Formula  Space group  System  expt.  Theory  Remark  Result
4H-SnS2  -  substitutional P impurity at the S site (site 1 of 2), site fraction 1/16  -  PBE+D3(BJ)  -  substitution energy 2.3 eV
zinc-blende InN  -  (110)-oriented surface, 7.1 Å thick film  -  RPBE  doubtful: it includes the strain energy of another functional's geometry  surface energy 1.1 J/m2
monoclinic In3PAsSb  Cm, no. 8  (010)-oriented surface, 8.7 Å thick film  -  PBEsol  -  surface energy 0.5 J/m2
rhombohedral GeSnSTe  R3m, no. 160  (11-20)-oriented surface, 6.3 Å thick film  -  PBE  -  mean distance to the nearest neighbour 2.590 Å; distance between the film's outermost nuclei 4.323 Å; shortest distance between two atoms 2.452 Å
monoclinic HfTa4C5  C2/m, no. 12  neutral missing C atom (next to 2 Hf and 4 Ta), 30-site supercell  -  PBEsol  -  mean outward shift of the defect site's first shell of neighbours 0.079 Å; largest shift of a host atom 0.106 Å
TiO2-II  Pbcn  neutral Li interstitial, 24-atom cell, O-rich  -  r2SCAN  -  defect formation energy -1.0 eV
GeSe  -  neutral Se vacancy in a sheet, 36-atom cell  -  revPBE  -  electron affinity 3.5 eV
cubic Ba4Bi3  I-43d, no. 220  -  -  TPSS  doubtful  density of states within about 0.4 eV of the Fermi level 0.624 states/eV per atom
quaternary Heusler MnFeCoSi  -  neutral Mn on the Co site, 32-site supercell  -  LDA  -  mean outward shift of the defect site's first shell of neighbours 0.004 Å; largest shift of a host atom 0.018 Å
β-NiAl  -  (110)-oriented surface, 4.0 Å thick film  -  WC  -  density of states within about 0.2 eV of the Fermi level 0.713 states/eV per atom
triclinic Be4La2YScO10  P1, no. 1  -  -  PBE  doubtful: it includes the strain energy of another functional's geometry  energy of mixing from Be2LaYO5 and Be2LaScO5 in the Cc structure 13.26 meV/atom
hexagonal RbScO2  P63/mmc, no. 194  substitutional Ca impurity at the Sc site, biaxial ε_∥ = -4.5% on (0001), 12.5% Ca  -  LDA  -  calculated widest gap near the Fermi level 3.119 eV; calculated gap between filled and empty levels 0.000 eV
hcp Ni  P63/mmc  (11-20) surface, 7.5 Å film  -  PBEsol  -  net moment 0.7 μB/atom
orthorhombic Ni2GeSi  Pmc21, no. 26  (010)-oriented surface, 16.9 Å thick film  -  PBEsol  -  mean distance to the nearest neighbour 2.284 Å; distance between the film's outermost nuclei 15.41 Å; shortest distance between two atoms 2.215 Å
O3-NaCoO2  R-3m  (11-20) surface, 5.9 Å film  -  revPBE  -  work function 3.0 eV
Ba2CaPbTi4O12  I4mm  -  -  optB88-vdW  doubtful: it includes the strain energy of another functional's geometry  energy of formation -3.3 eV/atom
orthorhombic CaCdS2O8  Amm2, no. 38  -  -  HSE06@PBE  -  calculated band gap 5.5 eV
monoclinic Mg3As2  C2/m, no. 12  -  Mg3As2 (Pn-3m): volume 22.70 Å³/atom (diffraction)  PBE  -  volume 22 Å³/atom
TaMoSe4  Pmmn  sheet, 3 layers  -  LDA  -  density of states within about 0.2 eV of the Fermi level 0.588 states/eV per atom
hexagonal MgMn6Ga3As3  P-6m2, no. 187  -  -  LDA  doubtful: it includes the strain energy of another functional's geometry  energy of formation -0.1 eV/atom
orthorhombic PbCdTe2  Pmn21, no. 31  (100)-oriented surface, 4.6 Å thick film  -  PBE  -  ionization energy 5.2 eV
orthorhombic CdHg3Se2Te2  Cmm2, no. 35  substitutional Sb impurity at the Te site, site fraction 1/8  -  PBE  doubtful  substitution energy 1.0 eV
tetragonal HfO2  -  (100)-oriented surface, 8.9 Å thick film  HfO2 (phase not stated): electron affinity 2.5 eV  PBE  -  electron affinity 1.9 eV
HfZrN2  R-3m  (10-10) surface, 3.7 Å film  -  PBE  -  density of states within about 0.2 eV of the Fermi level 0.435 states/eV per atom
rhombohedral MgCdZn2S4  R3m, no. 160  -  -  vdW-DF-cx  -  mean electron mass 0.18 m_e
tetragonal TlInSe2  -  -  volume 27.77 Å³/atom (diffraction)  PBE  -  volume 30 Å³/atom
Ga3As2Sb  P3m1  (11-20) surface, 4.1 Å film  -  RPBE  -  electron affinity 3.5 eV
MoC  P63/mmc  -  -  PET-OMat-S (machine-learned potential)  -  volume 10 Å³/atom
trigonal MoTaSTe3  P3m1, no. 156  -  -  PBE+D3(BJ)  -  lattice constant a 3.470 Å; lattice constant c 13.25 Å
orthorhombic Rb3TlGa4Se4Te4  C222, no. 21  -  -  LDA  doubtful: it includes the strain energy of another functional's geometry  energy of mixing from TlGaSeTe and RbGaSeTe in the Fmmm structure 1.296 meV/atom
MoO3  -  substitutional P impurity at the O site (site 1 of 3) in a sheet, 8.33% P-doped  -  LDA  doubtful  ionization energy 7.6 eV
W  -  film with its surfaces parallel to the (110) planes, ~11 Å thick, outermost W replaced by Fe  -  PBE  -  net moment 1.0 μB/atom